Computed values

## HfZrIr2As2 (P-4m2)
HSE06 results
calculated band gap: 0.71 eV

## SO₃ (P2₁/c), +2.25% biaxial strain in the (001) plane
SevenNet-l3i5+D3(BJ) (machine-learned potential) results
volume: 14.1 Å³ per atom
measured: unstrained SO3 (P21/c): volume = 13.78 Å³/atom (diffraction)

## MoV₂N (C2/m)
LDA results
remark: doubtful: it includes the strain energy of another functional's geometry
formation energy: -0.79 eV per atom

## MgCoGe (P4/nmm), +0.75% biaxial strain in the (001) plane
HSE06 results
remark: without LO-TO splitting
highest zone-center phonon frequency: 301 cm⁻¹

## FrCs₃Br₄ (Cmmm), -2.25% biaxial strain in the (010) plane
GGA-PBEsol results
volume: 45.4 Å³ per atom

## Cs₂ThPbSeS₃ (Pm)
PBEsol+SOC results
remark: doubtful: it includes the strain energy of another functional's geometry
formation energy: -1.34 eV per atom

## CdPt₅Sb (P4/mmm)
GGA-PBEsol results
density of states within about 0.2 eV of the Fermi level: 0.432 states/eV per atom
shear modulus (Hill average): 64.39 GPa
Young's modulus (Hill average): 174.5 GPa
elastic constant C11: 256.7 GPa
elastic constant C12: 180.2 GPa
elastic constant C13: 166.8 GPa

## SnPbTe2 (R-3m)
GGA-PBEsol results
calculated smallest direct gap: 0.240 eV

## ordered ZnS₀.₅Te₀.₅ (R3m)
LDA results
remark: doubtful: the gap is so narrow that the bands may be crossed or inverted
calculated smallest direct gap: 0.108 eV

## AlSb (Pa-3)
PET-OMAD-S+D3(BJ) (machine-learned potential) results
volume: 25.4 Å³ per atom
measured: AlSb (F-43m): volume = 28.86 Å³/atom (diffraction)

## NaCl-type CaTe
HSE06 results
calculated band gap: 2.34 eV
measured: optical gap = 4.1 eV

## TiMo₇ (P4/mmm), -3% biaxial strain in the (001) plane
r²SCAN results
lattice constant a: 4.315 Å
lattice constant c: 6.446 Å
density: 9.957 g/cm³
mean distance to the nearest neighbour: 2.690 Å
shortest distance from Mo to its first shell of neighbours: 2.688 Å
longest distance from Mo to its first shell of neighbours: 2.698 Å

## AlSn₃Cu₂ (Fmm2)
r²SCAN results
lattice constant a: 5.361 Å
lattice constant b: 9.251 Å
lattice constant c: 9.235 Å
density: 7.399 g/cm³
mean distance to the nearest neighbour: 2.743 Å
shortest distance from Sn to its first shell of neighbours: 2.756 Å

## Zr₆Ti₄ZnAg (I4/mmm)
r²SCAN results
volume: 20.0 Å³ per atom

## InAl3P4 (P-4m2), at 2 GPa
GFN1-xTB (tight binding) results
volume: 22.1 Å³ per atom

## Ga2STe2 (Imm2)
PET-OMat-S (machine-learned potential) results
volume: 30.1 Å³ per atom

## Pt₃SSe₂Te₃ (P3m1), +1% uniaxial strain along [1-100]
r2SCAN+D3(BJ) results
lowest optical phonon at the zone centre (negative if imaginary): 28.21 cm⁻¹

## MgZnPbSnS₄ (P2/m)
GGA-PBEsol results
formation energy: -0.71 eV per atom

## TaWS₄ (P-6m2)
rVV10 results
remark: without LO-TO splitting
highest zone-center phonon frequency: 399 cm⁻¹

## SnO₂ (Cc)
PBEsol+D3(BJ) results
remark: doubtful: it includes the strain energy of another functional's geometry
formation energy: -1.31 eV per atom
measured: SnO2 (tetragonal, P42/mnm): formation enthalpy = -580.7 kJ/mol (298 K)

## Pb₃CdSTe₃ (Amm2), on the lattice of Pb3ZnSTe3
PBEsol0 results
calculated band gap: 1.46 eV

## Tl2AgRhH6 (P-3m1)
HSE06 results
remark: without LO-TO splitting
highest zone-center phonon frequency: 1859 cm⁻¹

## HgAl₄As₄Se (R3m)
r²SCAN results
mean electron effective mass: 0.13 electron masses

## Ba2TiMnSe6 (P-3m1), +2.25% biaxial strain in the (0001) plane
SevenNet-l3i5 (machine-learned potential) results
remark: not the ground state; without LO-TO splitting
highest zone-center phonon frequency: 263 cm⁻¹

## Hf₃S₂Se₂Te₂ (P3m1), -1.5% biaxial strain in the (0001) plane
r2SCAN+D3(BJ) results
remark: without LO-TO splitting
highest zone-center phonon frequency: 304 cm⁻¹

## In₅NP₂As₂ (R3m), -1.6% biaxial strain in the (0001) plane
GGA-PBEsol results
remark: without LO-TO splitting
highest zone-center phonon frequency: 501 cm⁻¹

## ordered Ba₀.₅Ca₀.₅N₆ (Pm)
vdW-DF results
volume: 15.7 Å³ per atom

## sphalerite-type CdSe, +2% biaxial strain in the (110) plane
r²SCAN results
energy relative to the unstrained cell: 5.163 meV/atom
mean in-plane stress, positive in tension: 1.559 GPa

## Lu₆In₂O (Fm-3m)
PET-OMAD-S (machine-learned potential) results
longitudinal speed of sound in a polycrystal: 3.269 km/s
transverse speed of sound in a polycrystal: 1.749 km/s
elastic Debye temperature: 206.4 K

## ordered Ca₀.₂₅Sr₀.₇₅S (P4/mmm)
r²SCAN results
volume: 26.5 Å³ per atom

## Ti2Rh (I4/mmm)
AM05 results
density of states within about 0.2 eV of the Fermi level: 0.484 states/eV per atom
mean Fermi velocity: 4.026 10⁵ m/s

## BeCd₄SeTe₄ (Imm2)
GGA-PBEsol results
lowest optical phonon at the zone centre (negative if imaginary): 27.73 cm⁻¹